Simulation summary

DFT (r2SCAN) predicts that Hf4CN3 (space group R-3m) has a V/N of 11.8 A^3/atom.
DFT (r2SCAN) gives IrPd2 (space group Cmcm) a V/N of 14.6 A^3/atom.
DFT (r2SCAN) gives ErScIn (space group P6₃/mmc) a V/N of 25.0 A^3/atom.
DFT (r2SCAN) predicts that Cu2MoO5 (space group C2/m) has a V/N of 13.3 A^3/atom.
DFT (r2SCAN) predicts that BaAlGe (space group P-6m2) has a V/N of 28.5 A^3/atom.
In experiments on ScGa (Cmcm), the volume is 19.98 Å³/atom (diffraction). DFT (r2SCAN) gives ScGa (space group Cmcm) a V/N of 19.9 A^3/atom.
In the lab, NbN (P-6m2) shows a volume of 10.44 Å³/atom (diffraction). DFT (r2SCAN) gives WC-type NbN (space group P-6m2) a V/N of 10.9 A^3/atom.
r²SCAN+rVV10 predicts that In₂AlP₃ (space group I4̄m2) has a V/N of 23.6 A^3/atom.
DFT (r2SCAN) gives W₃Al (space group Pm3̄n) a V/N of 15.4 A^3/atom.
DFT (r2SCAN) gives AlSiCN (space group P3m1) a V/N of 10.4 A^3/atom.
DFT (r2SCAN) predicts that Mg₂Ir₅GeB₂ (space group P4/mbm) has a V/N of 12.9 A^3/atom.
In experiments on ZrTe3 (P21/m), the volume is 28.95 Å³/atom (293 K, diffraction). r²SCAN+rVV10 gives ZrTe3 (space group P21/m) a V/N of 29.6 A^3/atom.
In experiments on SrGa2O4 (P21/c), the volume is 14.42 Å³/atom (diffraction). DFT (r2SCAN) predicts that SrGa₂O₄ (space group P2₁/c) has a V/N of 14.3 A^3/atom.
DFT (r2SCAN) gives Sc3Ni2In4 (space group P-6) a V/N of 19.2 A^3/atom.
DFT (r2SCAN) gives Ba2CuO2Se (space group P4/mmm) a V/N of 20.1 A^3/atom.
DFT (r2SCAN) gives Fe₃Co₂In₃ (space group R3m) a V/N of 14.7 A^3/atom.